r²SCAN run on Sr6Zn2Bi (Immm) finished: volume per atom = 39 Å³/atom
r2SCAN+rVV10 run on Al2Si2O9H4 (Cc, no. 9) finished: volume per atom = 9 Å³/atom [lab value: volume 9.63 Å³/atom (diffraction)]
r2SCAN+U run on Fe2CuBa3O9 (P-3m1, no. 164) finished: volume per atom = 12 Å³/atom
r²SCAN run on HfPdPtAl (F-43m) finished: volume per atom = 16 Å³/atom
r²SCAN run on Ga3Au5Y2 (Cmc21, no. 36) finished: volume per atom = 19 Å³/atom
r²SCAN run on RhBa (Cmcm, no. 63) finished: volume per atom = 30 Å³/atom
r²SCAN run on InZnCuY (F-43m, no. 216) finished: volume per atom = 19 Å³/atom
r2SCAN+rVV10 run on TaAgRb2Te4 (Fddd, no. 70) finished: volume per atom = 37 Å³/atom
r²SCAN run on Fe17Nd2N3 (R-3m, no. 166) finished: volume per atom = 13 Å³/atom
r²SCAN run on K5EuMo4O16 (P2/m) finished: volume per atom = 17 Å³/atom
r²SCAN run on PbSbO2Br (Cmcm, no. 63) finished: volume per atom = 20 Å³/atom
r²SCAN run on Ga2Ir4CrSc (P4/mmm, no. 123) finished: volume per atom = 14 Å³/atom
r²SCAN run on TaV5Ga6 (P2/m) finished: volume per atom = 15 Å³/atom
r²SCAN run on Zn2RbP3O10 (C2/c, no. 15) finished: volume per atom = 15 Å³/atom
r²SCAN run on AuTi3C (P21/m, no. 11) finished: volume per atom = 14 Å³/atom
r2SCAN+rVV10 run on AcPtBr (P-3m1) finished: volume per atom = 31 Å³/atom